DFT results

Q: What does r2SCAN meta-GGA give for Ca3GeN3 [R-3]?
A: The lattice constant a is 9.176 Å and the lattice constant c is 9.289 Å.
As measured, it has a = 9.208, c = 9.268 Å (powder X-ray diffraction).

Task: estimate the DFT (PBEsol) result for monoclinic Ru3Ni2Al5 [P2/m, #10].
Answer: electronic density of states near the Fermi level (within about 0.4 eV) 0.316 states/eV per atom

Task: estimate the HSE06 hybrid DFT result for As substituting for P in SrRh2P2 [I4/mmm] (1 in 10) (remark: doubtful: it includes the strain energy of another functional's geometry).
Answer: substitution energy E_sub 0.3 eV

Q: What does MACE-MPA-0 (machine-learned potential) give for monoclinic Ni2CuTe6 [C2/m, #12] (remark: doubtful: it includes the strain energy of another functional's geometry)?
A: The E_f is -0.2 eV atom⁻¹.

Task: estimate the GW (G0W0 from r2SCAN) result for monoclinic Tl2HgSe2 [P2_1/c, #14].
Answer: calculated max. energy gap near EF 1.097 eV and calculated HOMO-LUMO gap 1.097 eV

Task: estimate the DFT (PBEsol) result for monoclinic In3Al2PSb4 [Cm, #8].
Answer: compression modulus 51 GPa

Task: estimate the DFT (PBEsol) result for a neutral Pd monovacancy (next to 2 Ag, 8 Pd and 2 Pt) in tetragonal PtPd6Ag [P4/mmm, #123] (32-atom supercell, referenced to the pure elements).
Answer: formation energy 1.4 eV

Q: What does HISS give for a (010)-oriented surface of monoclinic ZrTi5C6 [C2/m, #12] (film 4.6 angstroms in thickness)?
A: The electronic density of states near the Fermi level (within about 0.2 eV) is 0.368 states/eV per atom.

Task: estimate the vdW-DF3-opt2 result for AgCu9 [C2/m] (remark: doubtful: it includes the strain energy of another functional's geometry).
Answer: E_f 0.0 eV atom⁻¹

Task: estimate the HSE06 hybrid DFT result for a neutral Te monovacancy (site 2 of 3) in orthorhombic ordered Mg0.25Hg0.75Te [Pmn2_1, #31] (32-atom supercell).
Answer: average outward relaxation of the first-neighbor shell around the defect -0.030 Å and max. displacement of host atoms 0.924 Å

Task: estimate the DFT-LDA result for a (010) film of ordered Ga0.5Al0.5N (thickness ~8 Å, B replacing the outermost Ga atoms).
Answer: electron affinity χ 4.3 eV

Task: estimate the HSE06 hybrid DFT result for a (100)-oriented surface of monoclinic CsTaSBr4 [C2, #5] (film 11.3 angstroms in thickness).
Answer: electron affinity χ 4.3 eV

Q: What does DFT-LDA give for a sheet of monoclinic ordered In0.75Ga0.25Se [Cm, #8] (layer count 1) (remark: doubtful)?
A: The electron affinity χ is 4.5 eV.

Task: estimate the r2SCAN meta-GGA result for orthorhombic Pd2Ni3GeSi3 [Amm2, #38].
Answer: volume 13 Å³/atom

Q: What does r2SCAN meta-GGA give for a (10-10)-oriented surface of rhombohedral Co3Zn [R-3m, #166] (film 6.5 angstroms in thickness)?
A: The magnetic moment per atom is 1.4 μB/atom.

Q: What does HSE06 hybrid DFT give for a (001)-oriented surface of tetragonal IrCo8 [I4/mmm, #139] (film 5.3 angstroms in thickness)?
A: The calculated E_gap is 0.0 eV.

Task: estimate the TM result for MgCdCu3Si [P63mc] (remark: doubtful: it includes the strain energy of another functional's geometry).
Answer: E_f -0.2 eV atom⁻¹

Q: What does HLE17 give for tetragonal SrPbSn2O6 [I-42m, #121]?
A: The effective mass of electrons is 0.40 m0.

Q: What does rev-vdW-DF2 give for the (110) surface of Ti3WIr2 [P4/mmm] (8.8 Å film)?
A: The electronic density of states near the Fermi level (within about 0.2 eV) is 0.903 states/eV per atom.

Task: estimate the HISS result for a (100)-oriented surface of tetragonal Zr2TiSi2 [P4/mbm, #127] (film 10.2 angstroms in thickness) (remark: doubtful: it includes the strain energy of another functional's geometry).
Answer: surface energy 2.6 J m⁻²

Q: What does TM give for a neutral Fe vacancy in BaFeSi3 [I4mm] (25-atom cell)?
A: The electronic density of states near the Fermi level (within about 0.4 eV) is 0.572 states/eV per atom.

Q: What does r2SCAN meta-GGA give for a (010)-oriented surface of monoclinic YSeO3F [P2_1/m, #11] (film 3.5 angstroms in thickness)?
A: The electron affinity χ is 2.3 eV.

Task: estimate the HSE06 hybrid DFT result for KCuS [Cmcm].
Answer: volume 22 Å³/atom

Task: estimate the HSE06 hybrid DFT result for a (110)-oriented surface of tetragonal RuPt [P4/nmm, #129] (film 3.8 angstroms in thickness) (remark: doubtful: it includes the strain energy of another functional's geometry).
Answer: surface energy 2.6 J m⁻²